With PBE+D3(BJ), we obtain for Na$_2$H$_2$PCl (Pm, No. 6) (remark: doubtful) an electronic density of states near the Fermi level (within about 0.2 eV) of 0.072 states/eV per atom.
Calculations on rock-salt LaTe (Fm-3m) with r²SCAN yield an electronic density of states near the Fermi level (within about 0.2 eV) of 0.684 states/eV per atom and an average electron speed at the Fermi level of 6.595 10⁵ m/s.
With GGA-PBEsol, we obtain for β′-NbRu (under uniaxial strain of +1% in the [110] direction) an electronic density of states near the Fermi level (within about 0.2 eV) of 1.157 states/eV per atom, an average electron speed at the Fermi level of 4.642 10⁵ m/s, a strain energy E$_s$ of 0.631 meV per atom and a uniaxial stress σ (positive in tension) of 1.671 GPa.
Calculations on ZrN (zirconium nitride) (Fm$\bar{3}$m, No. 225) (fixed TiN cell) with GGA-PBEsol yield an electronic density of states near the Fermi level (within about 0.2 eV) of 0.255 states/eV per atom and an average electron speed at the Fermi level of 12.35 10⁵ m/s.
With LDA, we obtain for Si$_2$GeC (Cm, No. 8) (under uniaxial strain of +2% in the [010] direction) an electronic density of states near the Fermi level (within about 0.2 eV) of 0.128 states/eV per atom, a strain energy E$_s$ of 3.194 meV per atom and a uniaxial stress σ (positive in tension) of 3.334 GPa.
Calculations on rock-salt SiC (Fm-3m) with MS2 yield an electronic density of states near the Fermi level (within about 0.2 eV) of 0.120 states/eV per atom.
Calculations on HgIn intermetallic (R$\bar{3}$m, No. 166) (biaxial ε$_∥$ = -2.4%, (0001) plane) with LDA (VWN) yield an electronic density of states near the Fermi level (within about 0.2 eV) of 0.396 states/eV per atom and an average electron speed at the Fermi level of 12.76 10⁵ m/s.
With LAK, we obtain for BeAl (P-6m2) an electronic density of states near the Fermi level (within about 0.2 eV) of 0.363 states/eV per atom and an average electron speed at the Fermi level of 12.58 10⁵ m/s.
Calculations on NbSiC$_2$ (P3m1, No. 156) (biaxial ε$_∥$ = +2.4%, (11$\bar{2}$0) plane) with r²SCAN yield an electronic density of states near the Fermi level (within about 0.2 eV) of 0.234 states/eV per atom, a strain energy E$_s$ of 18.59 meV per atom and an average in-plane stress (tensile positive) of 9.988 GPa.
Calculations on CoPd2NiGe4 (Pm) (-1% biaxial strain in the (001) plane) with r2SCAN+rVV10 yield an electronic density of states near the Fermi level (within about 0.2 eV) of 0.306 states/eV per atom.
Calculations on Co$_2$FeAl intermetallic (Fm$\bar{3}$m, No. 225) (under uniaxial strain of +0.5% in the [001] direction) with WC (remark: doubtful) yield an electronic density of states near the Fermi level (within about 0.2 eV) of 0.266 states/eV per atom and a spin polarisation of the electronic states near the Fermi level of 65.51 %.
Calculations on C54 TiSi2 (Fddd) (+1% biaxial strain in the (001) plane) with r²SCAN yield an electronic density of states near the Fermi level (within about 0.2 eV) of 0.346 states/eV per atom.
Calculations on the tantalum tungsten molybdenum phosphide TaW$_2$MoP$_4$ (Pmm2, No. 25) with r²SCAN yield an electronic density of states near the Fermi level (within about 0.2 eV) of 0.377 states/eV per atom.
Calculations on V2AlC MAX phase (P63/mmc) (+3% uniaxial strain along [0001]) with GGA-PBE yield an electronic density of states near the Fermi level (within about 0.2 eV) of 0.570 states/eV per atom.
Calculations on the chromium cobalt nickel boride CrCoNi$_2$B$_4$ (Pm, No. 6) (biaxial ε$_∥$ = -1.5%, (001) plane) with GGA-PBEsol yield an electronic density of states near the Fermi level (within about 0.2 eV) of 0.523 states/eV per atom, a strain energy E$_s$ of 4.440 meV per atom and an average in-plane stress (tensile positive) of -5.920 GPa.
Calculations on MnRh$_2$Lu intermetallic (Fm$\bar{3}$m, No. 225) with vdW-DF-C09 yield an electronic density of states near the Fermi level (within about 0.2 eV) of 0.457 states/eV per atom, an average electron speed at the Fermi level of 3.095 10⁵ m/s, a spin polarisation of the electronic states near the Fermi level of 44.29 % and a largest local magnetic moment (spin contribution) of 3.641 μB.
With GGA-PBE, we obtain for the copper manganese phosphide CuMnP (P4/nmm, No. 129) an electronic density of states near the Fermi level (within about 0.2 eV) of 0.295 states/eV per atom and a largest local magnetic moment (spin contribution) of 2.851 μB.
With optB88-vdW, we obtain for NbH5 (I4/m) an electronic density of states near the Fermi level (within about 0.2 eV) of 0.309 states/eV per atom.
With PBE+D3(BJ), we obtain for ReSSe (P$\bar{3}$m1, No. 164) an electronic density of states near the Fermi level (within about 0.2 eV) of 0.640 states/eV per atom, a G$_H$ of 30.52 GPa, a Hill Young's modulus E$_H$ of 77.30 GPa, a single-crystal elastic constant C11 of 125.7 GPa, a single-crystal elastic constant C12 of 4.48 GPa and a single-crystal elastic constant C13 of 40.96 GPa.
Calculations on Nb$_3$VC$_2$N$_2$ (Cm, No. 8) (under uniaxial strain of +2% in the [001] direction) with r²SCAN yield an electronic density of states near the Fermi level (within about 0.2 eV) of 0.523 states/eV per atom.
Calculations on LuN (lutetium nitride) (Fm$\bar{3}$m, No. 225) (biaxial ε$_∥$ = -0.8%, (001) plane) with GGA-PBEsol yield an electronic density of states near the Fermi level (within about 0.2 eV) of 0.016 states/eV per atom, a strain energy E$_s$ of 2.454 meV per atom and an average in-plane stress (tensile positive) of -3.939 GPa.
Calculations on hcp niobium (P6$_3$/mmc, No. 194) with GGA-PBE yield an electronic density of states near the Fermi level (within about 0.2 eV) of 1.430 states/eV per atom and an average electron speed at the Fermi level of 4.470 10⁵ m/s.
With GGA-PBE, we obtain for CoMn intermetallic (Pm$\bar{3}$m, No. 221) an electronic density of states near the Fermi level (within about 0.2 eV) of 0.890 states/eV per atom, a spin polarisation of the electronic states near the Fermi level of 82.65 %, a G$_H$ of 104.1 GPa, a Hill Young's modulus E$_H$ of 265.1 GPa, a single-crystal elastic constant C11 of 295.3 GPa and a single-crystal elastic constant C12 of 144.6 GPa.
Calculations on the lead germanide PbGe (P6$_3$mc, No. 186) with GGA-PBEsol yield an electronic density of states near the Fermi level (within about 0.2 eV) of 0.150 states/eV per atom, an average electron speed at the Fermi level of 4.169 10⁵ m/s and a relative total energy (I$\bar{4}$m2 phase taken as zero) of 35.95 meV per atom.
Calculations on L10 NiPt (P4/mmm, No. 123) with revPBE yield an electronic density of states near the Fermi level (within about 0.2 eV) of 1.492 states/eV per atom, an average electron speed at the Fermi level of 3.252 10⁵ m/s, a spin polarisation of the electronic states near the Fermi level of -65.14 % and a largest local magnetic moment (spin contribution) of 0.789 μB. Experiment gives Ni0.5Pt0.5 (alloy, Fm-3m) an ordered moment of 0.28 μB (for Ni, magnetic diffuse neutron scattering).
With RPBE, we obtain for BiTe (bismuth monotelluride) (Fm$\bar{3}$m, No. 225) an electronic density of states near the Fermi level (within about 0.2 eV) of 0.859 states/eV per atom and an average electron speed at the Fermi level of 11.21 10⁵ m/s.
Calculations on NaSn2 (I4/mmm) (on the lattice of NaIn2) with WC yield an electronic density of states near the Fermi level (within about 0.2 eV) of 0.501 states/eV per atom and an average electron speed at the Fermi level of 9.002 10⁵ m/s.
With GGA-PBE, we obtain for Au4MnO4 (I-42m) (-1.5% uniaxial strain along [001]) an electronic density of states near the Fermi level (within about 0.2 eV) of 0.418 states/eV per atom, a spin polarisation of the electronic states near the Fermi level of 56.76 %, a largest local magnetic moment (spin contribution) of 0.605 μB, a strain energy E$_s$ of 0.765 meV per atom and a uniaxial stress σ (positive in tension) of -0.808 GPa.
With GGA-PBEsol, we obtain for the titanium tungsten silicide TiWSi$_4$ (Cmmm, No. 65) an electronic density of states near the Fermi level (within about 0.2 eV) of 0.371 states/eV per atom.
Calculations on YHF (F$\bar{4}$3m, No. 216) (at a pressure of 12 GPa) with GGA-PBEsol yield an electronic density of states near the Fermi level (within about 0.2 eV) of 0.369 states/eV per atom and an average electron speed at the Fermi level of 4.747 10⁵ m/s.
Calculations on Ti$_2$P$_2$As$_3$I$_3$ (Cm, No. 8) (under uniaxial strain of -3% in the [010] direction) with GGA-PBE yield an electronic density of states near the Fermi level (within about 0.2 eV) of 0.381 states/eV per atom.
Calculations on corundum-type Ti2O3 (R-3c) with GGA-PBEsol (remark: doubtful) yield an electronic density of states near the Fermi level (within about 0.2 eV) of 0.409 states/eV per atom.